Calculated properties

DFT-r2SCAN run on Ca3AlGa2Si2NbO14 in C2 finished: atomic volume = 12.2 Å³ per atom
DFT-r2SCAN run on KSbS2 in C2/c finished: atomic volume = 29.8 Å³ per atom
r2SCAN-L run on rhombohedral Ni3S2 finished: atomic volume = 13.4 Å³ per atom [lab value: volume = 13.60 Å³/atom (diffraction)]
PET-OMAD-S (machine-learned potential) run on Ca2GeAl in Cmcm finished: atomic volume = 23.2 Å³ per atom
optB88-vdW run on BaRhAs2 in R-3m finished: atomic volume = 23.1 Å³ per atom
PET-MAD-S 1.6 (machine-learned potential) run on CoGe2 in Cmce, +1.5% biaxial strain in the (100) plane finished: atomic volume = 14.3 Å³ per atom
DFT (LDA) run on Mg2ZnN2 in I4/mmm, -1.2% biaxial strain parallel to (100) finished: atomic volume = 11.3 Å³ per atom
DFT-PBEsol run on Al4N3P in P3m1 finished: atomic volume = 12.5 Å³ per atom
r2SCAN+rVV10 run on W2NiPt in Pmmm finished: atomic volume = 14.1 Å³ per atom
PET-OMat-S (machine-learned potential) run on tetragonal rutile SnO2, at p = 10 GPa finished: atomic volume = 12.0 Å³ per atom [lab value: SnO2 (P42/mnm) at ambient pressure: volume = 11.97 Å³/atom (diffraction)]
SevenNet-l3i5 (machine-learned potential) run on LuIrCoIn in F-43m finished: atomic volume = 17.1 Å³ per atom
DFT-r2SCAN run on WGe2 in I4/mmm finished: atomic volume = 15.1 Å³ per atom
DFT (LDA) run on PtRu3 in Pm-3m finished: atomic volume = 13.5 Å³ per atom
PET-OMAD-S+D3(BJ) (machine-learned potential) run on Cd2ZnSe2Te in I-4m2 finished: atomic volume = 27.0 Å³ per atom
DFT-HSE06 run on NbNi3 in Fmmm finished: atomic volume = 11.9 Å³ per atom [lab value: NbNi3 (Pmmn): volume = 12.32 Å³/atom (diffraction)]
DFT-PBEsol run on Pd5Pt in P4/mmm finished: atomic volume = 14.6 Å³ per atom
DFT-PBEsol run on ordered CdS0.4Te0.6 in Imm2 finished: atomic volume = 30.0 Å³ per atom
PET-OMat-S (machine-learned potential) run on Fe2Zn2Ge in P-3m1 finished: atomic volume = 14.8 Å³ per atom
vdW-DF-cx run on CaPdAl6 in P4/mmm, -1.6% biaxial strain parallel to (001) finished: atomic volume = 19.0 Å³ per atom
DFT-HSE06 run on AgZnPO4 in I-4 finished: atomic volume = 14.5 Å³ per atom [lab value: AgZnPO4 (P21/c): volume = 14.08 Å³/atom (296 K, diffraction)]
GAM run on InAlPSb in P2221 finished: atomic volume = 28.3 Å³ per atom
BEEF-vdW run on ZrTiPbO2 in Cmcm (remark: doubtful) finished: atomic volume = 16.4 Å³ per atom
SOGGA run on AgGaGeS4 in I-4 finished: atomic volume = 21.5 Å³ per atom
GAM run on HfNbTa2Ge2 in Cmcm finished: atomic volume = 17.7 Å³ per atom
DFT-r2SCAN run on orthorhombic LaYO3 in Pnma, at p = 3 GPa finished: atomic volume = 15.0 Å³ per atom
DFT-r2SCAN run on ordered Sn0.4Ge0.6 in R-3m finished: atomic volume = 27.7 Å³ per atom
SevenNet-l3i5 (machine-learned potential) run on Co2AgAl in P3m1, -1% uniaxial strain along [1-100] finished: atomic volume = 13.8 Å³ per atom
DFT-r2SCAN run on ordered Ga0.75Al0.25Sb0.5P0.5 in Cmm2 finished: atomic volume = 24.4 Å³ per atom
r2SCAN+SOC run on CaLaN4 in C2 finished: atomic volume = 13.9 Å³ per atom
DFT-r2SCAN run on Ti4Ta4CrMo in P-1, -3.6% biaxial strain parallel to (001) finished: atomic volume = 16.0 Å³ per atom
SCAN+rVV10 run on SbInS3 in R3c finished: atomic volume = 24.4 Å³ per atom
DFT-r2SCAN run on AlCoIrNi in Pmmm (remark: doubtful) finished: atomic volume = 12.3 Å³ per atom